## lithium magnesium arsenide (LiMgAs) in F-43m, No. 216
PBE results
theoretical smallest valence-to-conduction band gap at the same k-point: 1.614 eV

## KBiS2 in R-3m, (11-20) surface, 10.2 Å film
RPBE results
EA: 2.96 eV

## ordered Ge0.5Si2.5N4 in Pm, No. 6, V_Si⁰ (site 4 of 5), 28-atom cell
PBEsol results
avg. 1NN radial relaxation around the defect (+ outward, − inward): 0.116 Å
maximum atomic displacement in the host lattice: 0.170 Å

## CuBiOTe in P4/nmm, No. 129
PBEsol results
remark: doubtful
density of states within about 0.2 eV of the Fermi energy: 0.085 states/eV per atom

## ordered Hf0.75Ti0.25Te2 in P2/m, No. 10
PBE+D3(BJ) results
remark: doubtful: the average over energy may be far from the value at the Fermi level itself, and can even change the other way
density of states within about 0.4 eV of the Fermi energy: 0.334 states/eV per atom

## bcc Ta, (111) slab, 9.6 Å film
LDA results
E_vac − E_F: 4.16 eV
measured: work function = 4 eV (bcc, single crystal, (111) face, thermionic emission)

## BeSiCTe in R3m, No. 160, two-dimensional crystal, 4 layers
PBE+D3(BJ) results
density of states within about 0.2 eV of the Fermi energy: 0.196 states/eV per atom

## wurtzite AlN in P6_3mc, No. 186, Ge_Al, under -0.5% of biaxial strain in the (0001) plane, 1 in 18
r2SCAN+rVV10 results
remark: doubtful
net spin magnetic moment per cell: 0.926 μB

## ordered Ta0.5Nb0.5VO5 in Pm, No. 6
PBE results
ΔE_f: -2.48 eV/atom

## GeSSe, Se_Ge⁰ in a sheet, under -1% of biaxial strain in its plane, 36-atom cell
LDA results
theoretical HOMO-LUMO gap: 0.017 eV

## C15 NbCo2 in Fd-3m, No. 227
PBE results
density of states within about 0.4 eV of the Fermi energy: 1.585 states/eV per atom
degree of spin polarisation around E_F: -3.25 %

## W2MoS8O in Cmmm, No. 65
PBEsol results
atomic volume: 26.1 Å³ per atom

## ordered Hf0.5Zr0.5Si0.5Ge0.5O4 in I-4, No. 82
MACE-MPA-0 (machine-learned potential) results
C44: 72.27 GPa
highest phonon frequency at q = 0 for the cell used in the calculation: 791.7 cm-1
energy of mixing ΔE_mix (reference states: HfZrGe2O8 and HfZrSi2O8, both in space group I-4): 3.326 meV atom⁻¹
polycrystalline Poisson's ratio ν (Hill average): 0.317
longitudinal wave velocity of the polycrystalline aggregate: 7.144 km s⁻¹
aggregate shear-wave velocity V_S: 3.701 km s⁻¹

## InBiBr6, sheet
PBE results
EA: 4.38 eV

## antifluorite Rb2Te in Fm-3m, No. 225, S_Te, 1 in 8
PW91 results
remark: doubtful: it includes the strain energy of another functional's geometry
substitution energy: 0.05 eV

## LiAg2Al intermetallic in Fm-3m, No. 225
PBE results
remark: doubtful
density of states within about 0.4 eV of the Fermi energy: 0.299 states/eV per atom

## ordered ThSi0.5Ge0.5, (010) slab, about 12 Å thick (on the ordered crystal's own axes), with Lu for the outermost Th
PBEsol results
theoretical energy band gap: 0.00 eV

## 2H-GaS, two-dimensional crystal, 3 layers
HSE06@PBE results
ionisation energy: 6.32 eV
measured: GaS (P63/mmc): ionisation energy = 6.5 eV

## WSiC2 in P3m1, No. 156, (11-20) slab, 9.3 Å film
PBEsol results
E_vac − E_F: 4.60 eV

## HfN in P63/mmc, (10-10) surface, 10.8 Å film
SevenNet-0 (machine-learned potential) results
surface formation energy: 1.94 J/m^2

## lithium tantalum oxide (Li7TaO6) in R3, No. 146, N_O (6-fold site), 8.33% N
PBEsol results
net spin magnetic moment per cell: 1 μB
max. atomic spin moment m_s: 0.497 μB

## Co3Sn2S2 in R-3m
PBE+U results
remark: doubtful: the moment doesn't fit the electron count, so bands are partly filled on this k-mesh
max. atomic spin moment m_s: 1.547 μB
measured: ordered moment = 0.3 μB (rhombohedral shandite, for Co, earlier transport measurements as cited)

## Bi2TeSSe in Pm, No. 6
optB88-vdW results
atomic volume: 30.5 Å³ per atom

## zirconium tungsten carbide (ZrWC2) in P-6m2, No. 187
PET-OMAD-S (machine-learned potential) results
remark: without LO-TO splitting
highest-frequency Γ mode without LO–TO splitting: 703 cm-1

## Zr2CN in R-3m, No. 166, (11-20) slab, 8.2 Å film
PBEsol results
surface formation energy: 3.17 J/m^2

## β-Ge3N4 in P6_3/m, No. 176, V_Ge⁰, 28-atom cell
HSE06 results
theoretical HOMO-LUMO gap: 1.380 eV
net spin magnetic moment per cell: 4 μB
max. atomic spin moment m_s: 0.639 μB

## ordered GaAl0.5In0.5O3 in R3, No. 146
PBE results
remark: doubtful
hole effective mass (harmonic mean over directions): 1.672 m0

## ScInSi2O7 in C2, No. 5
LDA results
theoretical widest DOS gap near the Fermi level E_F: 3.553 eV
theoretical HOMO-LUMO gap: 3.553 eV

## TiGeSi in F222, No. 22
LDA results
density of states within about 0.2 eV of the Fermi energy: 0.373 states/eV per atom

## In5As4Sb in R3m
PET-OMAD-S+D3(BJ) (machine-learned potential) results
atomic volume: 28.5 Å³ per atom

## Al3As2Sb in P3m1, No. 156, (11-20) slab, 8.3 Å film
PBEsol results
ionisation energy: 5.13 eV

## Au2CuSn3 intermetallic in Cmc2_1, No. 36, As_Sn (next to 4 Au and 2 Cu), 8.33% As
LDA results
lattice parameter a: 4.197 Å
length of lattice vector b: 22.06 Å
cell parameter along the c axis: 5.290 Å
mean distance between the dopant and its 6 nearest neighbours: 2.724 Å
ΔV/V (per-atom volumes): -1.016 %